Within PBEsol, zinc-blende InP [F-43m, #216] is found to have a volume of 25.3 Å³ per atom. Experiment gives it a volume of 25.41 Å³/atom (diffraction). Within rev-vdW-DF2, rhombohedral AlAuNI [R3m, #160] is found to have a volume of 20.5 Å³ per atom. rhombohedral iron cobalt gallium silicide Fe4Co8Ga3Si [R-3m, #166] was studied in PBE, where its volume equals 11.6 Å³ per atom. NiAs2 [Fm-3m] (+0.5% uniaxial strain along [110]) was studied in MACE-MPA-0 (machine-learned potential), where its volume equals 17.1 Å³ per atom. Experimentally, unstrained NiAs2 (Pnnm) has a volume of 16.29 Å³/atom (diffraction). trigonal ordered In0.5Ga0.5As [P3m1, #156] was studied in PBEsol, where its volume equals 25.5 Å³ per atom. Within vdW-DF, MoTeBr [F-43m] is found to have a volume of 27.6 Å³ per atom. Within LDA, CaLaAuSi3 [Amm2] (-0.75% biaxial strain in the (001) plane) is found to have a volume of 20.7 Å³ per atom. Within PET-MAD-S 1.6 (machine-learned potential), NbBi [I41md] (-1.6% biaxial strain in the (001) plane) is found to have a volume of 22.7 Å³ per atom.